First-principles data

Experimentally, InPO4 (Cmcm) has a volume of 11.75 Å³/atom (diffraction). Calculations on indium orthophosphate (#65) with SevenNet-l3i5 (machine-learned potential) yield a cell volume per atom of 10.3 A^3/atom.
Calculations on Cu2CdSiS2Te2 (#5) with AM05+U yield a cell volume per atom of 22.9 A^3/atom.
Calculations on CaFeOSe (#4) with r2SCAN meta-GGA yield a cell volume per atom of 18.8 A^3/atom.
With MS2, we obtain for Sc2NO (#166) a cell volume per atom of 11.3 A^3/atom.